DFT results

crystal & space group & theory & bulk elastic modulus [GPa] & experimental value \\
\hline
CaCoBH & No. 129 & DFT-r2SCAN & 92 & - \\
MnFe$_4$IrGa$_2$ intermetallic & No. 25 & DFT-r2SCAN & 155 & - \\
silver gold indium telluride AgAuIn$_2$Te$_4$ & No. 111 & DFT-r2SCAN & 25 & - \\
W$_3$Mo$_4$Co intermetallic & No. 229 & DFT-r2SCAN & 276 & - \\
Na$_2$BaIn$_4$Bi$_2$Sb$_2$ & No. 166 & r2SCAN+rVV10 & 33 & - \\
PaZr3Re6Os2 & P3m1 & DFT-r2SCAN & 259 & - \\
strontium copper cobalt fluoride SrCuCoF$_7$ & No. 15 & r2SCAN+U & 60 & - \\
LiCu2FeAl2O6 & R-3m & r2SCAN+U & 159 & - \\
RbBaNiIrO$_6$ & No. 166 & r2SCAN+U & 99 & - \\
ReRu$_2$Ir$_5$ intermetallic & No. 123 & DFT-r2SCAN & 373 & - \\
vanadium tungsten boride VWB & No. 62 & DFT-r2SCAN & 307 & - \\
barium neodymium vanadium oxide BaNdV$_2$O$_6$ & No. 123 & DFT-r2SCAN & 194 & - \\
Sc4NbB4O3 & P-3m1 & DFT-r2SCAN & 209 & - \\
LiCuNi3O8 & R-3m & r2SCAN+U & 76 & - \\
PON & No. 5 & DFT-r2SCAN & 189 & PON (alloy, I-42d): bulk modulus = 71 GPa (X-ray diffraction in a diamond anvil cell to 48 GPa) \\
magnesium indium molybdenum oxide MgInMoO$_4$ & No. 74 & r2SCAN+U & 161 & - \\
CaSeO4 & Cmce & DFT-r2SCAN & 68 & - \\
thorium carbide ThC & No. 194 & DFT-r2SCAN & 138 & ThC (Fm-3m): bulk modulus = 109 GPa \\
cobalt silicide Co$_4$Si$_7$ & No. 166 & DFT-r2SCAN & 207 & - \\
CsCl-type FeRh & - & DFT-r2SCAN & 215 & - \\
CaSO$_4$ & No. 198 & DFT-r2SCAN & 45 & CaSO4 (anhydrite, Cmcm): bulk modulus = 54.9 GPa (single crystal, 298 K, adiabatic) \\
Nb33B6N14 & P321 & DFT-r2SCAN & 264 & - \\
calcium manganese fluoride CaMn$_2$F$_6$ & No. 71 & r2SCAN+U & 106 & - \\
CaRuSiO5 & C2/c & DFT-r2SCAN & 137 & - \\
inverse spinel MgIn$_2$S$_4$ & No. 74 & DFT-r2SCAN & 74 & - \\
copper oxide CuO & No. 15 & r2SCAN+U+rVV10 & 140 & - \\
potassium phosphide K$_3$P$_{11}$ & No. 60 & r2SCAN+rVV10 & 16 & - \\
VOF & No. 19 & r2SCAN+U & 179 & - \\
ScCoPdSn & P4/nmm & DFT-r2SCAN & 132 & - \\
copper manganese oxide CuMnO$_2$ & No. 62 & r2SCAN+U & 137 & CuMnO2 (monoclinic distorted delafossite, C2/m): bulk modulus = 116 GPa (powder, synchrotron XRD in diamond anvil cell) \\
MgSO$_3$·5H$_2$O & No. 1 & r2SCAN+rVV10 & 29 & - \\
BeB2O4 & Pc & DFT-r2SCAN & 210 & - \\